First-principles data

At the PBEsol+D3(BJ) level, O3 Pb2 Zn1 in P-3m1, #164 shows a V/N of 14.1 Å^3/atom.
According to SevenNet-0 (machine-learned potential), Au1 Cu2 Pd6 Sn3 in Pmmm, #47 (-2.25% equibiaxial strain in (010)) has a V/N of 16.1 Å^3/atom.
According to GGA-PBEsol, As2 Bi3 Ga3 In2 in Imm2, #44 (+0.75% equibiaxial strain in (001)) has a V/N of 30.4 Å^3/atom.
At the r²SCAN level, Al6 Co4 Ni1 Rh1 in Imm2, #44 ([001] axis strained uniaxially by +1%) (remark: doubtful) shows a V/N of 11.9 Å^3/atom.
At the rVV10 level, Se1 Sn1 in P2_1/m, #11 shows a V/N of 28.4 Å^3/atom. In experiments on Se1 Sn1 (Fm-3m), the volume is 27.27 Å³/atom (diffraction).
According to HSE, Al4 Ir1 Rh3 in P4/mmm, #123 (+2% equibiaxial strain in (110)) has a V/N of 13.5 Å^3/atom.
According to GGA-PBEsol, O5 Pr2 S2 Zr2 in I4/mmm, #139 (at p = 5 GPa) has a V/N of 16.4 Å^3/atom.
According to MACE-MPA-0 (machine-learned potential), Pb2 Se1 Te3 Zn2 in P-4m2, #115 (at p = 6 GPa) has a V/N of 30.9 Å^3/atom.